DFT results

| Compound | Symmetry | Case | Functional | Cell volume per atom [Å³/atom] | measured |
|---|---|---|---|---|---|
| V2IBr3 | Pc | - | r²SCAN | 27 | - |
| CsLaS2 | R3m | - | r2SCAN+rVV10 | 32 | - |
| RbAg2Cl3 | Immm | - | HSE | 28 | - |
| Li4Mo5O10 | P-1 | - | r2SCAN+U | 11 | - |
| LiOsBr2F4 | I4/m | - | r²SCAN | 20 | - |
| arsenic | Cmmm | ISPIN = 1 | GGA-PBE | 21 | As (R-3m): volume = 21.30 Å³/atom (4 K, diffraction) |
| Gd3Pd2 | P4/mbm | - | r²SCAN | 25 | - |
| NaYSe2 | Fd-3m | - | GGA-PBE | 26 | - |